Computed values

Calculations on an YAgS2(100) slab (P2/m) (19.4 Å slab) with r²SCAN+SOC yield an electron affinity of 2.71 eV. With r²SCAN+SOC, we obtain for a niobium substitutional on tantalum (site 1 of 4) in Ti3Ta4SiC4 (P3m1) (1 of 16 replaced) (remark: doubtful: it includes the strain energy of another functional's geometry) a substitution energy of 0.05 eV. With rMS-RPBEl, we obtain for Pt2NiCu2Al7 (Cm) (remark: doubtful: it includes the strain energy of another functional's geometry) a formation energy of -0.47 eV/atom. Calculations on a copper substitutional on zinc in ZrCuSiAs-type LaZnAsO (1 of 8 replaced) with HSE06 hybrid DFT (remark: doubtful: the k-mesh, or the interpolation on it, may be too coarse) yield a theoretical widest gap near the Fermi level of 1.280 eV. Experimentally, undoped LaZnAsO (tetragonal ZrCuSiAs-type, P4/nmm) has a band gap of 1.5 eV (quoted from earlier work). Calculations on a two-dimensional crystal of TaMoSe4 (Pmma) (3 monolayers) with HISS yield a work function of 5.83 eV. With optPBE-vdW, we obtain for scheelite-type gadolinium vanadate a largest spin moment on one atom of 6.772 μB. With DFT (PBEsol), we obtain for a gallium substitutional on nickel in NiTl2OsO6 (Fm-3m) (1 of 4 replaced) (remark: not the ground state; doubtful: the moment doesn't fit the electron count, so bands are partly filled on this k-mesh) a net spin moment of the cell of 6.556 μB and a largest spin moment on one atom of 1.606 μB. Calculations on a Nb2Ti3C5(100) slab (C2/m) (8.9 Å slab) with r2SCAN meta-GGA yield a surface energy of 3.87 J/m2. Calculations on a neutral In vacancy (site 1 of 4) in In4Ga3AlP8 (Pm) (32-atom cell, from the pure elements) with PET-OMat-S (machine-learned potential) yield a formation energy of 3.72 eV. Calculations on a neutral calcium-on-tin antisite in K2CaSnO4 (P2/m) (32-atom cell, μ_i = μ_i(pure element)) with r2SCAN meta-GGA yield a formation energy of 1.37 eV. With r2SCAN meta-GGA, we obtain for a neutral selenium vacancy in a sheet of BiSeBr (bismuth selenobromide) (36 atoms/cell) (remark: doubtful) an electron affinity of 4.46 eV. With r2SCAN meta-GGA, we obtain for SrBeSbH (P3m1) a hole mass (harmonic mean over directions) of 0.417 m_e.